1. hexagonal CdS: LDA (remark: without LO-TO splitting) highest Γ-point phonon frequency 307 cm^-1 [experimental value: CdS (F-43m): highest zone-centre phonon 246 cm⁻¹ (film, 4.1 nm, 100 K, in situ resonant Raman)]
2. IrSb3 [Im-3]: HSE06+D3 Debye characteristic temperature 323 K [experimental value: Debye temperature 303 K (skutterudite)]
3. olivine-type BeAl$_{2}$O$_{4}$: PBEsol atomic volume 8.2 A^3/atom [experimental value: volume 8.12 Å³/atom (298 K, diffraction)]
4. O6 Sb2 Zn1 [P4$_{2}$/mnm, tetragonal]: vdW-DF2 atomic volume 12.5 A^3/atom [experimental value: volume 11.19 Å³/atom (diffraction)]
5. hausmannite (Mn$_{3}$O$_{4}$): BLYP calculated E$_{g}$ 1.05 eV
6. barium lanthanum indium sulfide BaLa$_{2}$In$_{2}$S$_{7}$ [Pbam, orthorhombic]: PBE+D3 unit cell dimension a 11.538 Å, b lattice parameter 12.319 Å, unit cell dimension c 4.056 Å
7. Ba(IO$_{3}$)$_{2}$·H$_{2}$O [C2/c, monoclinic]: SCAN unit cell dimension a 13.138 Å, b lattice parameter 7.976 Å, unit cell dimension c 9.016 Å, β 131.36 deg [experimental value: b = 7.981 Å (single crystal, 295 K, single-crystal X-ray diffraction, on the paper's own axes)]
8. wurtzite CdSe [P63mc]: AM05 isotropic shear modulus 16.0 GPa, Young's modulus (isotropic average) 43.2 GPa, isotropic Poisson's ratio 0.353, elastic tensor component C$_{11}$ 71.8 GPa, elastic tensor component C$_{12}$ 40.7 GPa, elastic tensor component C$_{13}$ 34.0 GPa [experimental value: shear modulus 15.3 GPa, Young's modulus 42 GPa, Poisson's ratio 0.37, C11 74.1 GPa, C12 45.16 GPa (hexagonal, single crystal, 298 K), C13 39.3 GPa (single crystal, 298 K)]
9. cesium silver telluride CsAg$_{5}$Te$_{3}$ [P4$_{2}$/mnm, tetragonal]: revPBE+D3 unit cell dimension a 14.432 Å, unit cell dimension c 4.474 Å [experimental value: a = 14.672, c = 4.601 Å (diffraction)]
10. Ba2NiWO6 [Fm-3m]: rev-vdW-DF2 calculated direct band gap 1.53 eV [experimental value: band gap 3.2 eV (powder, UV-visible diffuse reflectance)]
11. rock salt NaI: AM05 isotropic shear modulus 8.07 GPa, Young's modulus (isotropic average) 20.3 GPa, isotropic Poisson's ratio 0.259, elastic tensor component C$_{11}$ 28.2 GPa, elastic tensor component C$_{12}$ 7.0 GPa, elastic tensor component C$_{13}$ 7.0 GPa [experimental value: shear modulus 8.4 GPa, Young's modulus 21.85 GPa (NaCl structure, polycrystal, 298 K, Voigt-Reuss-Hill average of single-crystal constants, from single-crystal elastic constants), Poisson's ratio 0.261 (rock salt, single crystal, 300 K, Hill average of single-crystal constants, resonance), C11 29.31 GPa (single crystal, 293 K, ultrasonic), C12 8.9 GPa (NaCl type, single crystal, 298 K)]
12. zircon (ZrSiO$_{4}$), structure relaxed at the r²SCAN level: G0W0@PBE calculated direct band gap 7.40 eV
13. Ba2GdInSe5 [Cmc21]: HSE06 calculated E$_{g}$ 2.08 eV [experimental value: band gap 2.24 eV (diffuse reflectance)]
14. TmFeO3 [Pnma]: PBE atomic volume 11.1 A^3/atom [experimental value: volume 11.10 Å³/atom (diffraction)]
15. FeGdO₃ perovskite: LAK elastic tensor component C$_{33}$ 292 GPa, elastic tensor component C$_{44}$ 89.8 GPa, elastic tensor component C$_{66}$ 114 GPa
16. bcc Ba: PBE0 Debye characteristic temperature 100 K [experimental value: Debye temperature 110 K (compiled low-temperature limit)]
17. Cl1 O8 Pb2 Se2 V1 [P2$_{1}$, monoclinic], structure relaxed at the r²SCAN level: r2SCAN with independent particles and HSE06's gap, where absorption reaches 1 per μm (remark: by direct transitions alone, 0.58 eV above the indirect gap) calculated optical gap E$_{opt}$ 3.06 eV [experimental value: Cl1 O8 Pb2 Se2 V1 (monoclinic): band gap 2.41 eV]
18. rock-salt KCl [Fm-3m]: vdW-DF2 (remark: without LO-TO splitting) highest Γ-point phonon frequency 147 cm^-1 [experimental value: highest zone-centre phonon 145.4 cm⁻¹]
19. half-Heusler ZrNiSn: revPBE formation enthalpy -0.67 eV atom⁻¹
20. cubic CsPbCl$_{3}$ [Pm-3m, cubic], structure from r2SCAN with the rVV10 vdW correction: G0W0@PBE calculated E$_{g}$ 3.51 eV
21. β-NaFeO$_{2}$: r2SCAN+U formation enthalpy -1.80 eV atom⁻¹ [experimental value: formation enthalpy -698.3 kJ/mol (orthorhombic, 298 K)]
22. carobbiite (KF): r2SCANh static k value 5.4 [experimental value: static permittivity 5.46]
23. Co4Nb2O9 [P-3c1]: r2SCAN+D4 (remark: in its own antiferromagnetic order) net spin moment 0.00 Bohr magnetons per atom
24. cubic GaSb: r2SCAN+D3 formation enthalpy -0.21 eV atom⁻¹ [experimental value: formation enthalpy -41.8 kJ/mol (298 K)]